First-principles data

At the HSE06 level, hafnium zirconium palladium antimonide (Hf3Zr3PdSb2) (P-62m) (+3% (0001) biaxial strain) shows a density of states within about 0.2 eV of the Fermi energy of 0.355 states/eV per atom.
According to HSE03, ruthenium gallium germanide (Ru3GaGe2) (P6/mmm) (remark: doubtful) has a density of states within about 0.2 eV of the Fermi energy of 0.645 states/eV per atom.
At the LDA level, intermetallic Ca4RhAg3 (R-3m) shows a density of states within about 0.2 eV of the Fermi energy of 0.475 states/eV per atom.
According to r²SCAN, NbMoN2 (R-3m) (at 9 GPa) has a density of states within about 0.2 eV of the Fermi energy of 0.643 states/eV per atom and a ⟨vF⟩ of 5.472 10⁵ m/s.
At the LDA level, TaAg8 (I4/mmm) (+1.6% biaxial strain in the (001) plane) shows a density of states within about 0.2 eV of the Fermi energy of 0.665 states/eV per atom.
At the r²SCAN level, Fe7Ni3 (C2/m) (+2% uniaxial strain along [001], other dimensions held) shows a density of states within about 0.2 eV of the Fermi energy of 0.753 states/eV per atom, a spin polarization around the Fermi energy of -66.37 % and a largest on-site spin moment of 2.824 μ_B.
At the WC level, manganese bismuth oxide (MnBi2O6) (P-31m) (remark: not the ground state) shows a density of states within about 0.2 eV of the Fermi energy of 0.365 states/eV per atom, a spin polarization around the Fermi energy of 3.15 % and a largest on-site spin moment of 2.510 μ_B.
According to rev-vdW-DF2, Ta2VS2Se4 (P3m1) has a density of states within about 0.2 eV of the Fermi energy of 0.766 states/eV per atom, a spin polarization around the Fermi energy of -17.95 % and a largest on-site spin moment of 0.755 μ_B.
At the PBEsol level, MgCu4Sn-type MgYNi4 (uniaxial [110] strain of +1%) shows a density of states within about 0.2 eV of the Fermi energy of 0.860 states/eV per atom, an energy difference ΔE with respect to the unstrained lattice of 0.656 meV/atom and an applied uniaxial stress (σ > 0 for tension) of 1.644 GPa.
According to r²SCAN, B2 RuAl (+1.6% (110) biaxial strain) has a density of states within about 0.2 eV of the Fermi energy of 0.770 states/eV per atom, a ⟨vF⟩ of 5.701 10⁵ m/s, an energy difference ΔE with respect to the unstrained lattice of 8.827 meV/atom and a direction-averaged in-plane stress σip (positive for tension) of 6.424 GPa.
According to PBEsol, tungsten silicide (WSi) (P2_13) (uniaxial [111] strain of +3%) has a density of states within about 0.2 eV of the Fermi energy of 0.597 states/eV per atom, an energy difference ΔE with respect to the unstrained lattice of 13.42 meV/atom and an applied uniaxial stress (σ > 0 for tension) of 10.00 GPa.
At the PBEsol level, In3GaNAs3 (R3m) (pressurized to 2 GPa) shows a density of states within about 0.2 eV of the Fermi energy of 0.137 states/eV per atom.
At the WC level, LaNi2AsN (Cmcm) shows a density of states within about 0.2 eV of the Fermi energy of 0.715 states/eV per atom.
According to r²SCAN, Ni3AgSb2Bi (Cm) has a density of states within about 0.2 eV of the Fermi energy of 0.412 states/eV per atom.
According to LDA (VWN), intermetallic CaLaZn (I4mm) has a density of states within about 0.2 eV of the Fermi energy of 0.884 states/eV per atom and a ⟨vF⟩ of 2.696 10⁵ m/s.
At the PBEsol level, YFe2S6 (P-31m) shows a density of states within about 0.2 eV of the Fermi energy of 0.486 states/eV per atom, a spin polarization around the Fermi energy of -4.12 % and a largest on-site spin moment of 0.346 μ_B.
At the r²SCAN level, intermetallic Ru3Co (Imm2) shows a density of states within about 0.2 eV of the Fermi energy of 0.943 states/eV per atom, a ⟨vF⟩ of 4.219 10⁵ m/s, a spin polarization around the Fermi energy of -1.74 %, a polycrystalline shear modulus in the Voigt-Reuss-Hill approximation of 161.6 GPa, a Young's modulus E in the Hill approximation of 409.9 GPa and a largest on-site spin moment of 1.464 μ_B.
At the PBEsol level, chromium rhodium arsenide (CrRhAs) (P-62m) (120° spin configuration) shows a density of states within about 0.2 eV of the Fermi energy of 0.721 states/eV per atom, a largest on-site spin moment of 3.016 μ_B and a total energy with respect to the solution started from parallel spins of -52.49 meV per Cr atom. In experiments on CrRhAs (P-62m), the ordered moment is 2.21 μB (for Cr, 3.5 K, neutron powder diffraction).
According to HSE06, intermetallic MgAl (C2/m) has a density of states within about 0.2 eV of the Fermi energy of 0.343 states/eV per atom.
At the N12 level, titanium niobium cobalt silicide (TiNb3Co2Si4) (C2) shows a density of states within about 0.2 eV of the Fermi energy of 0.731 states/eV per atom.
At the LDA level, manganese platinum palladium silicide (MnPtPdSi) (F-43m) (pressurized to 4 GPa) shows a density of states within about 0.2 eV of the Fermi energy of 0.566 states/eV per atom, a ⟨vF⟩ of 4.886 10⁵ m/s, a spin polarization around the Fermi energy of -25.69 % and a largest on-site spin moment of 3.481 μ_B.
At the EV93 level, niobium molybdenum sulfide (NbMoS4) (R3m) (+4.5% [11-20]/[1-100] shear strain) shows a density of states within about 0.2 eV of the Fermi energy of 0.443 states/eV per atom.
According to AM05+SOC, ThBi (R-3m) has a density of states within about 0.2 eV of the Fermi energy of 1.088 states/eV per atom and a ⟨vF⟩ of 5.184 10⁵ m/s.
According to r2SCAN+rVV10, Sn2TiTe2Se4 (C2/m) (-3% (001) biaxial strain) has a density of states within about 0.2 eV of the Fermi energy of 0.368 states/eV per atom, an energy difference ΔE with respect to the unstrained lattice of 13.78 meV/atom and a direction-averaged in-plane stress σip (positive for tension) of -2.755 GPa.
At the LDA level, yttrium gallium oxide (Y6Ga2O) (Fm-3m) shows a density of states within about 0.2 eV of the Fermi energy of 0.831 states/eV per atom.
At the LDA level, intermetallic ZrVMoGa4 (I-4m2) shows a density of states within about 0.2 eV of the Fermi energy of 0.560 states/eV per atom.
According to optB88-vdW, intermetallic ScPt6Ag (P4/mmm) has a density of states within about 0.2 eV of the Fermi energy of 0.954 states/eV per atom.
At the HSE06 level, intermetallic Pd6Co (C2/m) shows a density of states within about 0.2 eV of the Fermi energy of 0.472 states/eV per atom, a spin polarization around the Fermi energy of -48.90 % and a largest on-site spin moment of 2.589 μ_B.
At the HISS level, LaIrSn2 (Cmcm) (on the lattice of LaIrGa2) shows a density of states within about 0.2 eV of the Fermi energy of 0.311 states/eV per atom.
According to mBEEF, intermetallic RhAl2Cu2 (P4/m) (-0.5% (001) biaxial strain) (remark: doubtful: it relaxed to a cell whose proportions differ from the given one's by over 8%) has a density of states within about 0.2 eV of the Fermi energy of 0.336 states/eV per atom, an energy difference ΔE with respect to the unstrained lattice of 4.892 meV/atom and a direction-averaged in-plane stress σip (positive for tension) of -1.604 GPa.
According to TPSS, Ca2MgPd4Al3 (P-4m2) has a density of states within about 0.2 eV of the Fermi energy of 0.453 states/eV per atom.
According to LDA, intermetallic CrAu3 (Pm-3m) (+2% (001) biaxial strain, out-of-plane dimension fixed) has a density of states within about 0.2 eV of the Fermi energy of 0.516 states/eV per atom, a ⟨vF⟩ of 4.677 10⁵ m/s, a spin polarization around the Fermi energy of 5.58 %, a largest on-site spin moment of 3.783 μ_B, a magnetocrystalline anisotropy energy E_MCA (positive favors an easy axis) of -0.048 meV/atom and a magnetocrystalline anisotropy energy per unit volume (positive values favor an easy axis) of -0.457 MJ/m³.